Calculated properties

r2SCAN gives Sn3C2Ge (space group P3m1, no. 156) (remark: doubtful: it includes the strain energy of another functional's geometry) a heat of formation of 0.7 eV per atom.
PET-MAD-S 1.6 (machine-learned potential) predicts that HfTi4N5 (space group Immm, no. 71) has a GH of 147.3 GPa, an E_VRH of 367.4 GPa, a ν (Hill average) of 0.247, a longitudinal wave speed cL in a polycrystal of 7.754 km s⁻¹, a polycrystalline transverse sound velocity of 4.494 km s⁻¹ and a Debye temperature from elastic constants of 688.8 K. Experiment gives Ti0.8Hf0.2N (alloy, Fm-3m) a Young's modulus of 447 GPa (film, Berkovich nanoindentation).
PBEsol gives Re at the W position (Re_{W}) (next to 6 Ge and 4 Si) in WSiGe (space group Pmmn, no. 59) (1/8 substitution) (remark: doubtful: it includes the strain energy of another functional's geometry) a substitution energy E_sub of 0.1 eV.
PBEsol predicts that SrPd3Pt2 (space group Cmmm, no. 65) has a mean Pd–neighbor distance (6 nearest neighbors) of 2.681 Å.
LDA gives BiCrS2Br2 (space group Pmm2, no. 25) a DOS near EF (about ±0.2 eV) of 0.265 states/eV per atom, a spin polarization P close to the Fermi level of 99.92 % and a max. atomic spin moment ms of 3.342 Bohr magnetons.
PBE predicts that TiNiGe (space group Pnma, no. 62) (remark: doubtful: it includes the strain energy of another functional's geometry) has a heat of formation of -0.6 eV per atom.
RPBE gives bcc W(111) (12.9 Å thick film) a workfunction of 4.0 eV. Experiment gives it a work function of 4.49 eV (bcc, (111) face, mean of 11 values, field emission).
rSCAN gives a neutral Ag antisite on the S site (Ag_{S}) (site 2 of 3) in La3AgGeS7 (space group P6_3, no. 173) (supercell size: 24 atoms, reference: pure elements) (remark: doubtful: it includes the strain energy of another functional's geometry) a formation energy of 4.4 eV.
PET-OMat-S (machine-learned potential) gives Zr2CN (space group R-3m) a cell volume per atom of 13 A^3/atom.
PBEsol predicts that a neutral As vacancy in Li6SbAs (space group R-3m) (32-atom cell, from the pure elements) has a formation energy of 3.6 eV.
PBEsol predicts that the (010) surface of Ga3P2Sb (space group Imm2) (6.1 Å film) has a workfunction of 4.6 eV.
r²SCAN+rVV10 predicts that Ta3GeSi5 (space group C2, no. 5) has a DOS near EF (about ±0.4 eV) of 0.290 states/eV per atom.
AM05 gives 2H-AlN(11-20) (6.3 Å thick film) an E_surf of 2.5 J m-2.
MACE-MPA-0 (machine-learned potential) gives ScInGa2Al4O12 (space group Pm) a highest Γ-point phonon frequency of the simulation cell of 794.5 cm⁻¹ and a ScGaAl2O6–InGaAl2O6 mixing energy (Pm endmembers as reference) of -0.111 meV/atom.
non-SCC DFTB+LJ (tight binding) gives w-BN(10-10) (11.0 Å thick film) an E_surf of 1.2 J m-2.
r2SCAN predicts that NaCoOTe(11-20) (space group R3m, no. 160) (4.9 Å thick film) (remark: doubtful: the cells may differ in a second way, such as a distortion that only some of them made, so their differences needn't come from the stated change) has an ionization energy of 4.1 eV.
PBEsol predicts that PtCu2Al2 (space group C2/m, no. 12) has a calculated band gap of 0.0 eV.
PET-OMat-S (machine-learned potential) predicts that K4Br3Cl (space group Im-3m) has a cell volume per atom of 32 A^3/atom.
PBE predicts that a neutral Zn vacancy in chalcopyrite ZnSiP2 (space group I-42d) (32-atom cell) has an average outward breathing displacement of the defect's nearest neighbours of -0.087 Å and a maximum atomic displacement in the host lattice of 0.101 Å.
PBE gives anatase TiO2(110) (space group I4_1/amd, no. 141) (9.3 Å thick film) an ionization energy of 6.7 eV. In the lab, TiO2 (anatase, I41/amd) shows an ionisation energy of 7.3 eV (valence band maximum relative to vacuum).
r2SCAN predicts that Nb4CN3 (space group Cmmm, no. 65) has a DOS near EF (about ±0.4 eV) of 0.390 states/eV per atom.
SevenNet-0 (machine-learned potential) gives La2SOTe (space group I-4m2, no. 119) (remark: doubtful: the cell and its end members may not have kept one structure) a La2O2Te–La2S2Te mixing energy (I4/mmm endmembers as reference) of 225.4 meV/atom.
mBJ gives Si3GeO8 (space group C2, no. 5) a calculated band gap of 7.4 eV.
PET-OMat-S (machine-learned potential) gives MnFe2Co2 (space group C2/m, no. 12) a GH of 83.11 GPa and an E_VRH of 207.3 GPa.